Calculated properties

HSE06 predicts that CuSc₅O₈ (space group #216) has a V/N of 12 Å3/atom.
r2SCAN+rVV10 gives LiAuSc₆I₁₂ (space group #148) a V/N of 33 Å3/atom.
r2SCANh gives BiCu₁₆Zn₇GaGe₇S₃₂ (space group #1) a V/N of 19 Å3/atom.
r2SCAN+U predicts that BaThO3 (space group Pnma) has a V/N of 18 Å3/atom. In the lab, BaThO3 (Pm-3m) shows a volume of 17.98 Å³/atom (diffraction).
r2SCAN gives InAlSe₃ (space group #9) a V/N of 27 Å3/atom.
r2SCAN+rVV10 gives Hf₆Ge₇Se₇ (space group #139) a V/N of 19 Å3/atom.
r2SCAN predicts that Ta24Os5Ir3 (space group Im-3) has a V/N of 17 Å3/atom.
r2SCAN gives TlIn5Zr2(BO3)8 (space group R-3) a V/N of 11 Å3/atom.
r2SCAN predicts that CuAl3O6 (space group Pna21) has a V/N of 9 Å3/atom.
r2SCAN predicts that Ra3Pd2 (space group P63/mmc) has a V/N of 44 Å3/atom.
r2SCAN+rVV10 gives Cs₂S (space group #166) a V/N of 56 Å3/atom. When Cs2S (Pnma) is measured, the volume is 39.93 Å³/atom (diffraction).
r2SCAN predicts that Lu₃Ti₁₃C₈ (space group #166) has a V/N of 15 Å3/atom.
r2SCAN predicts that Ca₂NiPd₂ (space group #71) has a V/N of 20 Å3/atom.
r2SCAN gives Cd₅Zn₇Se₈S₄ (space group #1) a V/N of 24 Å3/atom.
HSE06 predicts that Be₃WN₄ (space group #31) has a V/N of 9 Å3/atom.
r2SCAN+rVV10 predicts that 1T-PdSe2 (space group P-3m1) has a V/N of 20 Å3/atom. Measurements on PdSe2 (Pbca) find a volume of 21.20 Å³/atom (diffraction).
r2SCAN gives ScSeS (space group #2) a V/N of 21 Å3/atom.
r2SCAN predicts that CoRh₃ (space group #194) has a V/N of 13 Å3/atom.
r2SCAN+D4 gives Sc₆AsTe₇I₇ (space group #155) a V/N of 35 Å3/atom.
r2SCAN gives Ti₂W₃N₅ (space group #38) a V/N of 10 Å3/atom.
r2SCAN gives Ru₈CuAl (space group #10) a V/N of 13 Å3/atom.
r2SCAN gives Gd₂Hf₂O₇ (space group #25) a V/N of 13 Å3/atom.
r2SCAN gives half-Heusler HfPtPb a V/N of 22 Å3/atom.
r2SCAN+rVV10 gives Li₃SbSe₄ (space group #31) a V/N of 25 Å3/atom.
r2SCAN+rVV10 gives Rh2IrS4 (space group C2/m) a V/N of 16 Å3/atom.
r2SCAN predicts that Ta₄N₃ (space group #166) has a V/N of 12 Å3/atom.
r2SCAN predicts that InNb₃O₆ (space group #189) has a V/N of 16 Å3/atom.
r2SCAN+rVV10 predicts that BaCdTiTe4 (space group Ama2) has a V/N of 36 Å3/atom.
HSE06 predicts that alpha-Mg₂V₂O₇ has a V/N of 12 Å3/atom. Measurements on it find a volume of 11.74 Å³/atom (diffraction).
r2SCANh gives pyrite-type CdSe₂ (space group #205) a V/N of 25 Å3/atom.
r2SCAN gives Mg₃Pd₄Si (space group #123) a V/N of 15 Å3/atom.
r2SCAN predicts that Dy₂CF₂ (space group #164) has a V/N of 15 Å3/atom.